{"formula": "InGa3As3Sb", "sg": "P3m1", "xc": "DFT (PBEsol)", "volume [Å³/atom]": 25.6}
{"formula": "In2Al5P3As4", "sg": "R3m", "case": "at p = 1 GPa", "xc": "SCAN", "mean electron effective mass [m_e]": 0.33}
{"formula": "Nb3Al2", "sg": "P4/mbm", "xc": "PET-MAD-S 1.6 (machine-learned potential)", "elastic constant C44 [GPa]": 120.9, "Poisson's ratio (Hill average)": 0.240, "longitudinal speed of sound in a polycrystal [km/s]": 6.448, "transverse speed of sound in a polycrystal [km/s]": 3.773, "elastic Debye temperature [K]": 483.4}
{"formula": "Lu2InGa", "sg": "P4/mmm", "xc": "r2SCAN meta-GGA", "volume [Å³/atom]": 22.8}
{"formula": "Zr3SSe3Te2", "sg": "P3m1", "case": "ε_biax = +2.4% in the (0001) plane, all other strains zero", "xc": "rev-vdW-DF2", "density of states within about 0.2 eV of the Fermi level [states/eV per atom]": 0.212, "energy relative to the unstrained cell [meV/atom]": 10.47, "mean in-plane stress, positive in tension [GPa]": 2.575}
{"formula": "NaAgI6", "sg": "P-1", "xc": "DFT (PBEsol)", "bulk modulus [GPa]": 9}
{"formula": "magnesium metasilicate post-perovskite", "case": "uniaxial strain ε = +1.2% along [100]", "xc": "r2SCAN meta-GGA", "calculated smallest direct gap [eV]": 5.838, "lab value": "unstrained MgSiO3 (enstatite, Pbca): band gap 8.8 eV (300 K, normal-incidence specular reflectance)"}
{"formula": "kagome iron germanide", "case": "uniaxial strain ε = -1.5% along [0001]", "xc": "DFT (PBEsol)", "volume [Å³/atom]": 13.7, "lab value": "unstrained FeGe (P213): volume 12.89 Å³/atom (diffraction)"}
{"formula": "dicobalt boride", "sg": "P63/mmc", "xc": "DFT (PBEsol)", "volume [Å³/atom]": 8.7, "lab value": "Co2B (I4/mcm): volume 8.85 Å³/atom (diffraction)"}
{"formula": "sodium aluminum fluoride", "sg": "I4/mmm", "case": "at p = 5 GPa", "xc": "MACE-MPA-0 (machine-learned potential)", "volume [Å³/atom]": 13.5, "lab value": "Na3AlF6 (P21/c) at ambient pressure: volume 11.74 Å³/atom (diffraction)"}
{"formula": "MoCr4Mg", "sg": "F-43m", "xc": "HSE06 hybrid DFT", "bulk modulus [GPa]": 228}
{"formula": "Sc3Fe2Au", "sg": "P4/mmm", "xc": "PET-OMat-S (machine-learned potential)", "shear modulus (Hill average) [GPa]": 36.22, "Young's modulus (Hill average) [GPa]": 97.23, "elastic constant C11 [GPa]": 163.9, "elastic constant C12 [GPa]": 61.93, "elastic constant C13 [GPa]": 84.12, "elastic constant C33 [GPa]": 135.7}
{"formula": "NpPd2Si2", "sg": "I4/mmm", "case": "(110) plane strained biaxially by +2.4%", "xc": "DFT (PBEsol)", "remark": "not the ground state; doubtful: the result may have an error that comes from the set-up or the analysis", "largest spin moment on one atom [μB]": 3.421}
{"formula": "Ir7In", "sg": "Fm-3m", "xc": "HSE06 hybrid DFT", "remark": "doubtful", "density of states within about 0.2 eV of the Fermi level [states/eV per atom]": 0.701}
{"formula": "Ni2GaSnAl", "sg": "P21/m", "xc": "DFT (PBEsol)", "volume [Å³/atom]": 14.8}
{"formula": "Ag5SbS4", "sg": "C2/m", "case": "under uniaxial strain of +2% in the [100] direction, other dimensions fixed", "xc": "r2SCAN meta-GGA", "energy relative to the unstrained cell [meV/atom]": 2.705, "uniaxial stress, positive in tension [GPa]": 2.176}
{"formula": "B4P3As", "sg": "Amm2", "case": "fixed B4P3Sb cell", "xc": "GFN1-xTB (tight binding)", "bulk modulus [GPa]": 118}
{"formula": "TaPtNi2", "sg": "P4/mmm", "xc": "HSE06 hybrid DFT", "lowest optical phonon at the zone centre (negative if imaginary) [cm⁻¹]": 101.7}
{"formula": "URhGa5", "sg": "P4/mmm", "case": "uniaxial strain ε = +2.4% along [100]", "xc": "MACE-MPA-0 (machine-learned potential)", "lowest optical phonon at the zone centre (negative if imaginary) [cm⁻¹]": 93.96}
{"formula": "In3AlP3As", "sg": "Pmm2", "xc": "DFT (PBEsol)", "transverse speed of sound in a polycrystal [km/s]": 2.725, "elastic Debye temperature [K]": 310.8}
{"formula": "vanadium dioxide", "sg": "Cmcm", "case": "(001) plane strained biaxially by +0.75%", "xc": "PET-OMat-S (machine-learned potential)", "volume [Å³/atom]": 12.7, "lab value": "unstrained VO2 (P21/c): volume 9.84 Å³/atom (diffraction)"}
{"formula": "HgMg2S3", "sg": "P3m1", "xc": "DFT (PBEsol)", "volume [Å³/atom]": 23.5}
{"formula": "Ba2PdNiSb2", "sg": "P-6m2", "case": "(0001) plane strained biaxially by -1.2%", "xc": "DFT (PBEsol)", "density of states within about 0.2 eV of the Fermi level [states/eV per atom]": 0.841, "largest spin moment on one atom [μB]": 0.000, "energy relative to the unstrained cell [meV/atom]": 3.771, "mean in-plane stress, positive in tension [GPa]": -1.870}
{"formula": "Lu2Pt2In", "sg": "P4/mbm", "xc": "SevenNet-0 (machine-learned potential)", "formation energy [eV/atom]": -1.14}